Simulation summary

Al1 Cu4 Ga2 In1 Pd4 Zr4 in I4̄2m, No. 121 was studied in DFT (r2SCAN), where its formation energy from the elements equals -0.57 eV per atom. Within hybrid DFT (HSE06), I1 Li6 O5 P1 in F4̄3m, No. 216 is found to have a cell parameter a of 8.399 Å, a calculated density of 3.133 g cm⁻³, an average distance from each atom to its closest neighbor of 1.870 Å, a shortest I–X distance (X in the first shell) of 2.974 Å and a maximum first-shell bond length around iodine of 2.974 Å. As1 B2 Sb1 in Cm, No. 8 (56% unlike-species pairs, Cm ordering) was studied in hybrid DFT (HSE06), where its volume equals 15.6 Å3/atom. Br5 Cl1 Cs2 Zr1 in I4mm, No. 107 was studied in vdW-DF-cx (remark: doubtful), where its hole conductivity effective mass (directional harmonic mean) equals 1.139 m_e. Within GAM, Os1 S4 W3 in P1̄, No. 2 is found to have a calculated E_gap of 0.00 eV. As1 P3 S8 Se8 Tl4 in C2, No. 5 was studied in hybrid DFT (HSE06) (remark: doubtful: it includes the strain energy of another functional's geometry), where its formation energy from the elements equals -0.17 eV per atom. When unstrained C13H11Br2N2Sb (Cm) is measured, the volume is 12.23 Å³/atom (120 K, diffraction). C13H11Br2N2Sb in Cm (-1% biaxial strain in the (001) plane) was studied in DFT (r2SCAN), where its volume equals 13.0 Å3/atom. Ca1 La1 Se2 in P4/mmm, No. 123 was studied in DFT (PBEsol), where its compression modulus equals 65 GPa. Pb7 S5 Se2 in R3̄m, No. 166 (P = 6 GPa) was studied in DFT (r2SCAN), where its volumetric change equals -8.486 %. Au1 Cu1 Y2 in Fm3̄m, No. 225 was studied in PET-MAD-S 1.6 (machine-learned potential), where its Hill-averaged shear modulus GH equals 31.19 GPa, its Hill-averaged Young's modulus equals 82.73 GPa, its elastic tensor component C11 equals 117.2 GPa, its elastic tensor component C12 equals 60.53 GPa, its elastic tensor component C44 equals 33.26 GPa and its νH equals 0.326. RuCoAg2Al6 in P3m1 (-2.4% biaxial strain in the (10-10) plane) was studied in DFT (PBEsol), where its density of states within about 0.2 eV of the Fermi energy equals 0.351 states/eV per atom, its strain-induced change in total energy equals 14.40 meV atom⁻¹ and its average in-plane stress (tensile positive) equals -6.232 GPa. In experiments on MgGeO3 (Pbca), the optical gap is 5.68 eV (polycrystal, 295 K, diffuse reflectance). magnesium metagermanate in P2₁/m, No. 11 was studied in DD-RSH-CAM, where its calculated E_gap equals 7.45 eV. Within vdW-DF-cx, Zr4S6SeTe in P3m1 (remark: doubtful: it includes the strain energy of another functional's geometry) is found to have a formation energy from the elements of -1.70 eV per atom. Within vdW-DF3-opt2, Hf1 S2 Zr1 in Pmma, No. 51 is found to have a density of states within about 0.2 eV of the Fermi energy of 0.374 states/eV per atom. C₂₄H₁₅PF₆O₈S₈ in P1̄, No. 2 was studied in rVV10 (remark: doubtful: the gap is so narrow that the bands may be crossed or inverted), where its calculated E_gap equals 0.05 eV. HfTaNb in P3m1 was studied in WC, where its density of states within about 0.2 eV of the Fermi energy equals 1.279 states/eV per atom and its Fermi velocity averaged over the Fermi surface equals 3.082 10⁵ m/s.